Calculated properties

Formula  Space group  System  experimental value  Method  Remark  Result
Ca3Zr2S4Te3  I4mm  -  -  GGA-PBE  -  crystallographic density D$_{x}$ 3.808 g/cc; average nearest-neighbor distance 2.654 Å; a 4.935 Å; lattice parameter c 29.13 Å; mean first-shell distance ⟨R⟩ for the Ca site 3.387 Å
SnSiC$_{2}$  P6$_{3}$mc  -1% uniaxial strain along [0001]  -  B3LYP  -  computed band gap 2.6 eV
Li$_{2}$TaSbO$_{6}$  R-3  -  -  vdW-DF-C09  -  computed band gap 2.6 eV
NbTe$_{2}$  -  nanosheet, on the lattice of VTe2  -  GGA-PBEsol  -  DOS within ~0.2 eV of E$_{F}$ 0.736 states/eV per atom
rhombohedral perovskite CsGeBr$_{3}$  -  -2% biaxial strain in the (0001) plane  unstrained CsGeBr3 (R3m): a = 7.899, c = 9.998 Å (powder X-ray diffraction)  GGA-PBE  doubtful  lattice parameter c 10.67 Å; strain component in the direction normal to (0001) 2.671 %
cubic BaTiO$_{3}$  Pm-3m  +1.6% biaxial strain in the (001) plane  -  r²SCAN  -  average in-plane normal stress (+ tensile, − compressive) 5.107 GPa
TaRuCoAl  P4mm  at 4 GPa  -  MACE-MPA-0 (machine-learned potential)  -  average volume per atom 14 Å³/atom
Ga$_{4}$AlP$_{5}$  Imm2  -1.2% biaxial strain in the (001) plane  -  GGA-PBE  -  orientationally averaged effective hole mass (harmonic average) 0.233 m0; ΔE vs. the undeformed cell 2.684 meV atom⁻¹; average in-plane normal stress (+ tensile, − compressive) -1.647 GPa
TiMoS$_{2}$Se$_{2}$  P3m1  -1% uniaxial strain along [1-100]  -  PBE+D3(BJ)  -  average volume per atom 19 Å³/atom
ZrSi$_{3}$O$_{8}$  R3m  at 2 GPa  -  LAK  -  computed lowest direct band-gap energy E$_{dir}$ 4.500 eV
Hf$_{2}$Ti$_{3}$Mo$_{3}$N$_{8}$  Pm  +0.5% uniaxial strain along [001]  -  GGA-PBE  -  distance from N to its farthest first-shell neighbor 2.575 Å; average lateral strain -0.103 %
AlGaAs$_{2}$  P1  -  -  LDA  -  average volume per atom 22 Å³/atom
Ca$_{2}$ZrTiO$_{6}$  Amm2  -  -  WC  doubtful: it relaxed to a cell whose proportions differ from the given one's by over 8%  average volume per atom 13 Å³/atom
EuMnS$_{2}$  Pnma  -  -  PBE+U  -  a 7.014 Å; unit-cell parameter b 3.975 Å; lattice parameter c 13.15 Å
PbSnCl$_{4}$  -  nanosheet  -  GGA-PBE  -  ionization potential (IP) 6.8 eV
Cd6S4SeTe  P3m1  -  -  GGA-PBE  -  formation energy from the elements -0.6 eV per atom